Simulation summary

* Al2TeS4 in C2/m, applied [010]–[100] shear of +3%: HSE06+D3 calculated minimum direct energy gap 2.652 eV, mh* (harmonic average over directions) 0.964 m₀, energy relative to the unstrained structure 0.212 meV per atom, tangential stress 0.089 GPa
* Zn2HgMgSe2S2 in Cm: HISS+SOC calculated minimum direct energy gap 2.321 eV
* WY6O12 in R-3: MN15-L calculated minimum direct energy gap 3.883 eV
* tungsten disulfide (WS2) in P-6m2: DSH calculated minimum direct energy gap 2.434 eV [experiment: WS2 (P63/mmc): smallest direct gap = 1.98 eV (300 K, A exciton transition energy, exciton binding not added)]
* Sr4ZnO5 in I4/m: B1WC calculated minimum direct energy gap 4.088 eV
* Mg2Cd5S7 in R3m: HSE06 calculated minimum direct energy gap 2.511 eV
* dipotassium ditelluride (KTe) in Pbam, lattice fixed to that of RbTe: HSE06 calculated minimum direct energy gap 1.555 eV
* Ti2ZrSnO8 in P422: LDA calculated minimum direct energy gap 1.214 eV
* K4Mg4As2BiSb in I4mm: r²SCANh calculated minimum direct energy gap 1.765 eV
* Ga2AlCu4BS8 in C2: PBE0 calculated minimum direct energy gap 3.448 eV
* MgSb4O8 in P-1: HSE06 calculated minimum direct energy gap 3.003 eV, median energy of optical excitations 7.021 eV
* Ca3N2 in R-3c: HSE06 calculated minimum direct energy gap 1.864 eV [experiment: Ca3N2 (α, anti-bixbyite, Ia-3): band gap = 1.55 eV]
* AgHSe in Cc: HSE06 calculated minimum direct energy gap 1.578 eV, median energy of optical excitations 5.403 eV
* fcc argon in Fm-3m: HSEsol calculated minimum direct energy gap 10.17 eV [experiment: band gap = 14.2 eV (exciton series limit in absorption and reflection)]
* Cd2Be2Se3Te in C2: HSE06 calculated minimum direct energy gap 2.450 eV
* KTlS in Pnma: LDA (remark: doubtful: it relaxed to a cell whose proportions differ from the given one's by over 8%) calculated minimum direct energy gap 1.112 eV
* tetragonal indium monotelluride in I4/mcm, uniaxial strain ∥ [001]: +1.6%: HSE06 calculated minimum direct energy gap 0.431 eV, median energy of optical excitations 3.391 eV [experiment: unstrained InTe (tetragonal TlSe-type, I4/mcm): band gap = 0.4 eV (77 K, scanning tunnelling spectroscopy)]
* RhTeCl in C2/m, applied [001]–[010] shear of +1.2%: HSE06+D3 calculated minimum direct energy gap 1.790 eV, mh* (harmonic average over directions) 1.458 m₀, energy relative to the unstrained structure 0.339 meV per atom, tangential stress 0.385 GPa [experiment: unstrained RhTeCl (C2/m): band gap = 0.7 eV (295 K, transmission EELS excitation onset)]
* BaTiS3 in Pm-3m: HISS (remark: doubtful) calculated minimum direct energy gap 1.018 eV [experiment: BaTiS3 (quasi-1D hexagonal, P63cm): band gap = 0.28 eV (optical absorption)]
* SiGe7 in P-4m2, at 1.5 GPa: r2SCAN calculated minimum direct energy gap 0.783 eV
* C4H4O2 in P2_1, +1% biaxial strain parallel to (001): LDA calculated minimum direct energy gap 3.461 eV
* C12F8N4S2 in C2/m: LDA calculated minimum direct energy gap 0.410 eV
* GaCd2LiSe4 in I-42m: PBE0 calculated minimum direct energy gap 2.930 eV
* C2H6Br5SeTa in Cmc2_1, under 2 GPa pressure: HSE06+D3(BJ) calculated minimum direct energy gap 2.755 eV
* Ba2SrAs2 in P-3m1: PBEsol calculated minimum direct energy gap 0.545 eV
* silver bifluoride (AgHF2) in P6_3/mmc: HISS calculated minimum direct energy gap 4.664 eV
* MgV2O4 in Cmcm, spins alternating (010) planes: HSE12s (remark: doubtful) calculated minimum direct energy gap 3.271 eV
* RbIBr in Cm: HSE06 calculated minimum direct energy gap 1.958 eV
* Y2OS2 in P4/nmm, lattice fixed to that of Bi2OS2: HSE06+D3(BJ) calculated minimum direct energy gap 0.848 eV, Hill-averaged shear modulus GH 20.11 GPa, VRH-averaged elastic modulus E 55.03 GPa, elastic constant C11 151.3 GPa, elastic constant C12 32.91 GPa, elastic constant C13 34.78 GPa
* Ga3In3PSb5 in Pm: PBEsol0 calculated minimum direct energy gap 1.068 eV
* GaHgCl4 in P-1, under 1 GPa pressure: GW (G0W0 from r²SCAN) calculated minimum direct energy gap 5.207 eV
* zinc gallium selenide (ZnGa2Se4) in Fd-3m: GW (G0W0 from PBEsol) calculated minimum direct energy gap 1.365 eV [experiment: ZnGa2Se4 (defective stannite, I-42m): band gap = 2.44 eV (single crystal, 0 K, temperature-dependent optical absorption)]